Calculated properties

crystal & space group & method & volume per atom [Å³ per atom] & observed \\
\hline
MgCuAl2 & Cmcm & PET-MAD-S 1.6 (machine-learned potential) & 16.2 & volume 16.55 Å³/atom (diffraction) \\
Sc3Lu2N5 & Immm & DFT (PBE) & 12.2 & - \\